Calculated properties

AgGaS2 (P3m1) by HSE06 → average volume per atom 19.0 Å^3/atom [experiment: AgGaS2 (I-42d): volume = 21.15 Å³/atom (diffraction)]
BaAuAs (P63/mmc) by optPBE-vdW → average volume per atom 28.3 Å^3/atom
Mg$_4$ZnHgAs$_4$ (P3m1, #156), 2 + 2 superlattice by PBEsol → average volume per atom 20.6 Å^3/atom
Ti$_3$Nb$_3$Si$_2$ (P2$_1$/m, #11), 2 + 2 superlattice by r2SCAN → average volume per atom 16.1 Å^3/atom